Rb2AgAuI6 [P21/c]
functional: hybrid DFT (HSE06)
calculated smallest direct gap: 1.11 eV

BeZrN2 [P21/c]
functional: hybrid DFT (HSE06)
calculated smallest direct gap: 3.18 eV

MnUO4 [Cmmm]
functional: r2SCAN+U
calculated smallest direct gap: 0.92 eV

lead fluoroberyllate [Cmcm]
functional: HSE06+D3
calculated smallest direct gap: 6.88 eV
crystal density: 5.62 g/cm3
formation energy ΔE_cp relative to the most competing phases: 12 meV atom⁻¹

Cd₃K₂RbSb₃ [P-6m2]
functional: HSEsol
calculated smallest direct gap: 0.77 eV
crystal density: 4.62 g/cm3
formation energy ΔE_cp relative to the most competing phases: 25 meV atom⁻¹

Fe₂O₄Sr [Cmcm]
functional: r2SCAN+U
calculated smallest direct gap: 1.98 eV

Ga₂HfTe₄ [P3m1]
functional: hybrid DFT (HSE06)
calculated smallest direct gap: 1.26 eV

CaCuN [Pmmm]
functional: DFT (r2SCAN)
calculated smallest direct gap: 0.32 eV

cesium sodium yttrium chloride [Fm-3m]
functional: hybrid DFT (HSE06)
calculated smallest direct gap: 6.51 eV

VTeCl6 [P-31m]
functional: r2SCAN+U
calculated smallest direct gap: 1.81 eV

BKO₆Si₂ [R3]
functional: hybrid DFT (HSE06)
calculated smallest direct gap: 6.54 eV

NiO₆RhSr₂ [P2₁/c]
functional: r2SCAN+U
calculated smallest direct gap: 0.66 eV

NaO₂Tl [R-3m]
functional: DFT (r2SCAN)
calculated smallest direct gap: 1.15 eV

sodium bismuth tungstate [P-1]
functional: hybrid DFT (HSE06)
calculated smallest direct gap: 4.60 eV
calculated SOC-corrected band gap: 4.11 eV
crystal density: 7.39 g/cm3
formation energy ΔE_cp relative to the most competing phases: 0 meV atom⁻¹
lab value: NaBiW2O8 (alloy, I41/a): band gap = 3.5 eV (300 K, optical transmission), band gap = 3.47 eV (optical absorption)

Li2BaEuF6 [Fm-3m]
functional: DFT (r2SCAN)
calculated smallest direct gap: 1.56 eV

Cs2MnF6 [Fm-3m]
functional: DFT (PBE)
calculated smallest direct gap: 2.82 eV

Ba₂Ge₅S₁₂ [P1]
functional: hybrid DFT (HSE06)
calculated smallest direct gap: 2.69 eV

CBTS [Ama2]
functional: hybrid DFT (HSE06)
calculated smallest direct gap: 1.99 eV
lab value: BaCu2SnS4 (P31): band gap = 2.05 eV

F₆NiPd₂ [P4₂/mnm]
functional: r2SCAN+U
calculated smallest direct gap: 1.80 eV

Y2Mn2AsPO2 [P4mm]
functional: DFT (r2SCAN)
calculated smallest direct gap: 1.18 eV

CsHgI₃ [P4/mbm]
functional: hybrid DFT (HSE06)
calculated smallest direct gap: 1.49 eV

Fe₂Li₂Mn₃O₁₀ [Cm]
functional: r2SCAN+U
calculated smallest direct gap: 1.37 eV

rubidium hexafluorozirconate [P-3m1]
functional: hybrid DFT (HSE06)
calculated smallest direct gap: 9.13 eV

trechmannite (AgAsS₂)
functional: r2SCANh
calculated smallest direct gap: 2.50 eV
crystal density: 4.63 g/cm3
formation energy ΔE_cp relative to the most competing phases: -11 meV atom⁻¹
lab value: density = 4.7 g/cm³ (trechmannite); AgAsS2 (phase not stated): smallest direct gap = 2.14 eV (293 K, photoconductivity spectral maximum)

As₂CdLiY [P3m1]
functional: hybrid DFT (HSE06)
calculated smallest direct gap: 1.56 eV
crystal density: 5.39 g/cm3
formation energy ΔE_cp relative to the most competing phases: 42 meV atom⁻¹

Ca₃MoO₆ [R-3]
functional: r2SCANh
calculated smallest direct gap: 3.84 eV
crystal density: 3.78 g/cm3

AgBa₂ClO₂ [P6₃/mmc]
functional: hybrid DFT (HSE06)
calculated smallest direct gap: 4.10 eV

lithium zinc phosphide [F-43m]
functional: DFT (PBE)
calculated smallest direct gap: 1.52 eV

pyrochlore lutetium hafnate
functional: DFT (r2SCAN)
calculated smallest direct gap: 3.19 eV

CuH₆O₆Si [P1]
functional: r2SCAN+rVV10
calculated smallest direct gap: 1.41 eV

BCs₂CuSe₃ [C2/c]
functional: DFT (PBE)
calculated smallest direct gap: 1.76 eV

CuKTe [P6₃/mmc]
functional: hybrid DFT (HSE06)
calculated smallest direct gap: 1.61 eV
crystal density: 4.35 g/cm3
formation energy ΔE_cp relative to the most competing phases: -46 meV atom⁻¹